Simulation summary

Crystal	Symmetry	System	observed	Functional	Remark	Result
MgLa$_2$ZrO$_6$	R-3, No. 148	-	-	BLYP	doubtful: it includes the strain energy of another functional's geometry	E$_f$ -3.45 eV per atom
ScW$_5$	C2/m, No. 12	-	-	DFT-LDA	-	electronic DOS in a window of about ±0.2 eV centered on the Fermi energy 0.669 states/eV per atom
KSn2As2	R-3m	-	-	PET-MAD-S 1.6 (machine-learned potential)	-	lowest q = 0 optical phonon frequency ν$_{opt}$ (minus sign if imaginary) 35.88 cm^-1
NaBa$_4$Ta$_3$O$_{12}$	Im-3m, No. 229	[110]–[001] shear strain: +4.5%	-	r2SCAN meta-GGA	doubtful: the result may have an error that comes from the set-up or the analysis	electron effective mass 0.83 m_0
Hf$_2$TaSe$_4$Te$_2$	C2/m, No. 12	-	-	DFT-LDA	doubtful: it includes the strain energy of another functional's geometry	E$_f$ -0.95 eV per atom
VPt$_4$Si$_5$	P3m1, No. 156	+0.8% (0001) biaxial strain	-	r2SCAN meta-GGA	-	cell volume per atom 16.3 Å³/atom
BN	F-43m	+2% biaxial strain in the (111) plane	unstrained BN (F-43m): volume 5.91 Å³/atom (diffraction)	DFT-LDA	-	cell volume per atom 6.0 Å³/atom
TaW$_3$S$_7$Te	P3m1, No. 156	uniaxially strained by +3% along [11-20]	-	DFT-LDA	-	electronic DOS in a window of about ±0.4 eV centered on the Fermi energy 0.202 states/eV per atom
HfPt$_2$P$_2$	P-3m1, No. 164	-	-	rMS-RPBEl	-	cell volume per atom 16.7 Å³/atom
HfMn$_3$Ga$_8$	P3m1, No. 156	external pressure of 3 GPa	-	PBEsol+DMFT	-	largest long-lived d-shell local moment in the paramagnetic state 3.558 μ_B; max. d-shell μ$_{inst}$ 3.696 μ_B
BaLaMn$_2$S$_5$	P4/mmm, No. 123	+1.5% (001) biaxial strain	-	OFR2	-	electronic DOS in a window of about ±0.2 eV centered on the Fermi energy 0.198 states/eV per atom; spin polarization around the Fermi energy 54.47 %; maximum atom-resolved spin moment 3.934 μ_B
Zr$_6$RuS	P-1, No. 2	-	-	HSE06 hybrid DFT	-	electronic DOS in a window of about ±0.2 eV centered on the Fermi energy 0.382 states/eV per atom
CaMgSn$_2$P$_4$	I-4, No. 82	-	-	PET-MAD-S 1.6+D3(BJ) (machine-learned potential)	without LO-TO splitting	highest Γ-point phonon frequency 354 cm^-1
TiIrGe	P-6m2, No. 187	-	-	r2SCAN meta-GGA	-	density 11.57 g/cm³; average distance from each atom to its closest neighbor 2.586 Å; lattice parameter a 4.256 Å; unit cell dimension c 2.863 Å; d$_{min}$(Ir–any atom) 2.457 Å
Rb2LaInTe4	P2/m	-	-	SevenNet-0 (machine-learned potential)	-	lowest q = 0 optical phonon frequency ν$_{opt}$ (minus sign if imaginary) 25.38 cm^-1
Cd$_2$SSe	P3m1, No. 156	-	-	DFT (PBEsol)	-	Debye temperature from elastic constants 195.8 K